{"compound": "ordered CoNiGe0.5Si1.5", "space_group": "Pm, no. 6", "system": "-1% uniaxial strain along [001]", "method": "MACE-MPA-0 (machine-learned potential)", "mean atomic volume [Å³/atom]": 12}
{"compound": "Ga2SeS", "space_group": "P63mc", "system": "-1.5% biaxial strain in the (0001) plane", "method": "BLYP+D3(BJ)", "mean atomic volume [Å³/atom]": 22}
{"compound": "RuV2CoO6", "space_group": "R3, no. 146", "system": "+2% biaxial strain in the (0001) plane", "method": "DFT-r2SCAN", "remark": "doubtful: the run may have ended in a false, metastable or unconverged electronic or spin state", "mean atomic volume [Å³/atom]": 10}
{"compound": "Nb3Te4", "space_group": "P6_3/m, no. 176", "system": "+1% biaxial strain in the (0001) plane", "method": "DFT-PBE", "mean atomic volume [Å³/atom]": 27, "lab value": "unstrained Nb3Te4 (P63/m): volume = 25.69 Å³/atom (diffraction)"}